Simulation summary

KFeMo2O8 (P-3m1) was studied in r²SCAN+U (remark: without LO-TO splitting), where its highest-frequency Γ mode without LO–TO splitting equals 984 cm^-1.
Within r2SCAN meta-GGA, TaRuSb (F-43m) (remark: without LO-TO splitting) is found to have a highest-frequency Γ mode without LO–TO splitting of 233 cm^-1.
Cu2BeSnTe4 (I-4) was studied in r²SCAN+rVV10 (remark: without LO-TO splitting), where its highest-frequency Γ mode without LO–TO splitting equals 431 cm^-1.
Within r2SCAN meta-GGA, D03 Cu3Al (remark: without LO-TO splitting) is found to have a highest-frequency Γ mode without LO–TO splitting of 301 cm^-1.
In experiments on Zn2GeO4 (R-3), the highest zone-centre phonon is 802 cm⁻¹ (micro-Raman). cubic spinel Zn2GeO4 (Fd-3m) was studied in r2SCAN meta-GGA (remark: without LO-TO splitting), where its highest-frequency Γ mode without LO–TO splitting equals 753 cm^-1.
Within r2SCAN meta-GGA, SrZnPF (P4/nmm) (remark: without LO-TO splitting) is found to have a highest-frequency Γ mode without LO–TO splitting of 338 cm^-1.
As measured, Cs2NaYF6 (Fm-3m) has a highest zone-centre phonon of 468 cm⁻¹. elpasolite Cs2NaYF6 was studied in r2SCAN meta-GGA (remark: without LO-TO splitting), where its highest-frequency Γ mode without LO–TO splitting equals 468 cm^-1.
Ba4LaCrTi4O15 (Cmmm) was studied in r²SCAN+U (remark: has imaginary modes; without LO-TO splitting), where its highest-frequency Γ mode without LO–TO splitting equals 739 cm^-1.
Within r²SCAN+rVV10, Cu(NH3)2Br (C2/c) (remark: without LO-TO splitting) is found to have a highest-frequency Γ mode without LO–TO splitting of 3424 cm^-1.
Within r2SCAN meta-GGA, AgPS2 (R-3) (remark: without LO-TO splitting) is found to have a highest-frequency Γ mode without LO–TO splitting of 484 cm^-1.
Within r2SCAN meta-GGA, BaAl2O(BO3)2 (R32) (remark: without LO-TO splitting) is found to have a highest-frequency Γ mode without LO–TO splitting of 1293 cm^-1.
Li4(BH4)(NH2)3 (I213) was studied in r2SCAN meta-GGA (remark: without LO-TO splitting), where its highest-frequency Γ mode without LO–TO splitting equals 3498 cm^-1.